DFT results

CoPd3Se2Te2 [P3m1] / PBEsol (remark: doubtful: it includes the strain energy of another functional's geometry) / formation energy -0.22 eV per atom
Nb2Si3C3Sn2 [P3m1] / LDA (remark: doubtful: it includes the strain energy of another functional's geometry) / formation energy 0.43 eV per atom
titanium(IV) oxide [P6_222] / RPBE / formation energy -3.00 eV per atom [observed: TiO2 (phase not stated): formation enthalpy = -939.7 kJ/mol (298.15 K)]
Ni3FeSr6O12 [R32] / PBE+U / formation energy -2.27 eV per atom
platinum monosilicide [P6_3mc] / rSCAN (remark: doubtful: it includes the strain energy of another functional's geometry) / formation energy -0.36 eV per atom [observed: PtSi (Pnma): formation enthalpy = -120 kJ/mol (298.15 K)]
FeMn3Si4 [R3] / PBEsol / formation energy -0.59 eV per atom
VFeSb [F-43m] / PBE (remark: doubtful) / formation energy -0.22 eV per atom
ZnCdSSe [Pmm2] / r²SCAN / formation energy -0.83 eV per atom
TiHgSnTe4 [R3m] / vdW-DF-C09 (remark: doubtful: it includes the strain energy of another functional's geometry) / formation energy -0.30 eV per atom
RhCo [R-3m] / PW91 / formation energy 0.08 eV per atom
Mg2DyCr3S8 [R-3m] / PBE / formation energy -1.40 eV per atom
Pd9PtFeMn [P3m1] / PBEsol (remark: doubtful: it includes the strain energy of another functional's geometry) / formation energy -0.10 eV per atom
Pb2TiS4Se2 [P-3m1] / optB88-vdW (remark: doubtful: it includes the strain energy of another functional's geometry) / formation energy -0.49 eV per atom
ReWS4 [P-6m2] / r2SCAN+D3(BJ) / formation energy -0.70 eV per atom
InSbSTe2 [R3m] / SevenNet-0+D3(BJ) (machine-learned potential) / formation energy -0.33 eV per atom
GeSi2O6 [C222] / r²SCAN (remark: doubtful: it includes the strain energy of another functional's geometry) / formation energy -2.58 eV per atom
ZrSiC2 [P63mc] / PBEsol / formation energy 0.00 eV per atom
Cd2KRbF6 [Fm-3m] / PBEsol / formation energy -2.41 eV per atom
NbTaLiNaO6 [R3] / PBE (remark: doubtful: it includes the strain energy of another functional's geometry) / formation energy -2.62 eV per atom
WMoReO9 [P3m1] / rSCAN / formation energy -2.00 eV per atom
Bi2SnNiO8 [C2/m] / rSCAN (remark: doubtful: it includes the strain energy of another functional's geometry) / formation energy -1.05 eV per atom
HfZnLa2O6 [Fm-3m] / MACE-MPA-0 (machine-learned potential) / formation energy -3.04 eV per atom
Cu9NiPt2 [P4/mmm] / PW91 / formation energy -0.08 eV per atom
Ga3BiSe2Te4 [R3m] / optB88-vdW (remark: doubtful: it includes the strain energy of another functional's geometry) / formation energy -0.24 eV per atom
TiCu [R-3m] / r²SCAN (remark: doubtful: it includes the strain energy of another functional's geometry) / formation energy 0.16 eV per atom [observed: TiCu (P4/nmm): formation enthalpy = -22.25 kJ/mol (calorimetry)]
ZrTa2W2C5 [Imm2] / PET-OMat-S (machine-learned potential) / formation energy -0.36 eV per atom
AuNiNdSi3 [P-6m2] / PBE / formation energy -0.38 eV per atom
SnSi7C4 [P3m1] / r²SCAN (remark: doubtful: it includes the strain energy of another functional's geometry) / formation energy 0.16 eV per atom
V2Se3Te [P3m1] / PBE+D3(BJ) / formation energy -0.58 eV per atom
PbNa [Pm-3m] / PBE / formation energy -0.14 eV per atom [observed: PbNa (I41/acd): formation enthalpy = -45.9 kJ/mol (298 K)]
Nb2SnBaO6 [P4/mmm] / MACE-MPA-0 (machine-learned potential) / formation energy -2.45 eV per atom
GeSnO2 [Pma2] / r²SCAN (remark: doubtful: it includes the strain energy of another functional's geometry) / formation energy -1.23 eV per atom